First-principles data

CdTa2O6 (cadmium metatantalate) in Pnma, no. 62 / DFT-r2SCAN / D_calc: 8.57 g/cm3 / formation energy with respect to competing phases: 11 meV atom⁻¹ / cohesive energy (E_coh): 6.52 eV per atom
GaCrVO4Cl in P-1 / r2SCAN+U / magnetization M: 0.00 Bohr magnetons per atom
MgPtO3 in R3c, no. 161, temperature: 500, grain: 100 / DFT-r2SCAN / c-axis κ_lat at 500 K from first-principles Boltzmann transport (r²SCAN): 23.10 W/(m·K)
TlCuHfS3 in Pnma, no. 62 / AMSET without the carriers' screening of phonons (r2SCAN's bands fitted to HSE06's, with spin-orbit coupling) / AMSET electron drift mobility at T = 900 K: 3 cm²/(V s) / maximum n-type power factor at 900 K (AMSET): 8.3 μW/(cm K²) / Seebeck coefficient calculated with AMSET at 900 K and an electron concentration of 10¹⁹ cm⁻³: -505 μV K⁻¹ / zT_max (n-type, 900 K, assumed κ_lat): 0.53 / AMSET-calculated n-type mobility at 900 K along the axis with the second-highest mobility: 1 cm²/(V s) / electron POP scattering rate at 900 K (undoped crystal): 526.5 per ps
La2Ti3O9 in P21/m / r2SCANh / calculated bandgap: 3.54 eV
RbHg3Cd3GeAs3S12 in R3, no. 146, temperature: 300 / r2SCAN+rVV10 / c-axis κ_lat at 300 K from first-principles Boltzmann transport (r²SCAN): 0.42 W/(m·K)
IrTe3 in Pnnm, no. 58 / r2SCAN+rVV10 with the gap of HSE06, with independent particles / imaginary refractive index k of the film at 365 nm: 2.73 / film RI at 365 nm: 3.46
WRhPd in Imm2, no. 44 / linear response in r2SCAN / EPC constant λ calculated with r2SCAN: 0.45
AgGe2P3 in Cmc2_1, no. 36 / DFT-r2SCAN / shear elastic modulus: 30 GPa / Young's modulus (Y): 78 GPa
In4Al4SnSiTe8 in P-4, no. 81, temperature: 600, bands: hse06, carriers: electrons, doping: 19 / AMSET without the carriers' screening of phonons (r2SCAN's bands fitted to HSE06's, with spin-orbit coupling) / AMSET electron drift mobility at T = 600 K: 106 cm²/(V s) / AMSET-calculated n-type mobility at 600 K along the axis with the second-highest mobility: 113 cm²/(V s) / fraction of electron scattering due to polar phonons in the pure crystal at 600 K: 97 % / electron POP scattering rate at 600 K (undoped crystal): 56.2 per ps / electron drift mobility μ computed using AMSET at a carrier density of 10¹⁹ cm⁻³ and 600 K: 69 cm²/(V s) / σ (AMSET, ne = 10¹⁹ cm⁻³, T = 600 K): 110 S/cm
InTe in Fm-3m / r2SCAN, from the optical spectrum / plasma frequency of the Drude term: 6.64 eV
LaBi (lanthanum monobismuthide) in Fm-3m, no. 225, temperature: 300, grain: 50 / Boltzmann equation in PET-MAD, on a structure that the potential relaxed and DFT didn't / fractional contribution of the wave-like channel to κph at T = 300 K from the BTE using a machine-learning potential (MLP): 0.67 % / relative contribution of four-phonon processes to the scattering of heat-carrying modes at 300 K, from the Boltzmann transport equation with a machine-learned potential: 38.8 % / κ-weighted median phonon MFP (MLIP, BTE, 300 K): 32.9 nm / 300 K lattice thermal conductivity (LTC) along a from the Peierls–Boltzmann equation using a machine-learned potential: 7.66 W/(m·K) / κ_lat along the b axis at 300 K from the phonon Boltzmann equation with a machine-learned potential: 7.66 W/(m·K) / κL along c at 300 K (MLIP-BTE): 7.66 W/(m·K)
V3NiB5 in Cmcm, no. 63 / DFT-r2SCAN / mean atomic volume: 8.4 Å³/atom
Y8Pt8O27 in C2, no. 5 / DFT-r2SCAN / r2SCAN high-frequency relative permittivity: 7.11
L21 ScPt2Sn / DFT-r2SCAN / formation energy: -0.93 eV per atom
rutile-type tantalum(IV) oxide, double counting: following, kelvin: 600, wavelength: 633 / r2SCAN+DMFT at 600 K with no U on the anions / calculated paramagnetic-state gap in the dynamical mean-field theory calculation of optical properties: 0.0 eV / 633 nm optical reflectivity within DMFT: 36 % / α_DMFT(λ = 633 nm): 28.2 per μm / DMFT optical conductivity integrated up to 0.5 eV, normalized to the band-structure value: 91 % / solar absorptivity of the planar metal surface from dynamical mean-field theory: 55 % / visible light transmittance of a 10 nm metal film (DMFT): 86 % [measured: TaO2 (P42/mnm): band gap 0.3 eV (film, spectroscopic ellipsometry)]
MgAl2SiN4 in Pmn21 / DFT-HSE06 / formation energy: -1.38 eV per atom
epsilon-indium sulphide / DFT-HSE06 / magnetization M: 0.00 Bohr magnetons per atom
Ta2BBi in Cmcm, no. 63 / DFT-r2SCAN / magnetization M: 0.00 Bohr magnetons per atom
Ca7Bi3O2 in Cmmm / DFT-r2SCAN / width of the hyperbolic energy window: 0.00 eV / chroma: 4 / L* colour parameter: 64 / a*: -2 / b*: -3 / smallest eigenvalue of the plasma frequency tensor: 0.75 eV
NbO2I in Ama2, no. 40 / r2SCAN, static, by perturbation theory / static Kurtz–Perry effective NLO coefficient dKP: 11.36 pm/V / maximum co-polarised NLO coefficient d in the static limit: 27.07 pm/V
In6MoO12 in R-3, no. 148, temperature: 900, bands: hse06, carriers: electrons, doping: 19 / strained cells' levels (r2SCAN, without spin-orbit coupling) / electron deformation potential: 1.4 eV
FeHfTe in F-43m / DFT-r2SCAN / formation energy: -0.34 eV per atom
K3SnBi2 in Cmcm / r2SCAN+rVV10 / formation energy: -0.33 eV per atom
KLuMg6Se4S4 in P-3m1, no. 164 / DFT-r2SCAN / magnetization M: 0.00 Bohr magnetons per atom
Be2GeO4 in R-3, no. 148, temperature: 300 / Boltzmann equation in PET-MAD, on a structure that the potential relaxed and DFT didn't / fractional contribution of the wave-like channel to κph at T = 300 K from the BTE using a machine-learning potential (MLP): 2.00 % / relative contribution of four-phonon processes to the scattering of heat-carrying modes at 300 K, from the Boltzmann transport equation with a machine-learned potential: 3.0 % / κ-weighted median phonon MFP (MLIP, BTE, 300 K): 241.2 nm / 300 K lattice thermal conductivity (LTC) along a from the Peierls–Boltzmann equation using a machine-learned potential: 26.02 W/(m·K) / κ_lat along the b axis at 300 K from the phonon Boltzmann equation with a machine-learned potential: 26.02 W/(m·K) / κL along c at 300 K (MLIP-BTE): 39.70 W/(m·K)
BaSrW2O2N4(101) slab in Pc, no. 7 / DFT-r2SCAN (remark: may be polar) / surface energy γ: 1.81 J/m^2
Dy2MoO6 (dysprosium oxymolybdate) in C2/c, no. 15 / r2SCAN+U / shear elastic modulus: 59 GPa / Young's modulus (Y): 154 GPa
Li5B3C11F2 in P3, no. 143, start: r²SCAN, carriers: electrons / G₀W₀@r2SCAN, with spin-orbit coupling where it matters, averaged at 300 K, over all directions / G0W0 avg. electron mass m*: 0.17 m_0
Ti6O11 in P1, no. 1 / r2SCAN+U / calculated minimum direct band gap: 0.70 eV
CaLu2O4 in Fd-3m, no. 227 / HSEsol / magnetization M: 0.00 Bohr magnetons per atom
Ag2HgGeTe4 in I-4 / r2SCAN+rVV10 / magnetization M: 0.00 Bohr magnetons per atom